Calculated properties

rVV10 predicts that C₁₆H₂₈CuN₂O₂ (space group C2/c) ((100) biaxial strain, ε = -0.75%) has a volume of 9 Å³ per atom. In the lab, unstrained C16H28CuN2O2 (C2/c) shows a volume of 9.14 Å³/atom (173 K, diffraction).
PET-OMAD-S (machine-learned potential) predicts that Na₂HgSnSSe₃ (space group Cm) has a volume of 27 Å³ per atom.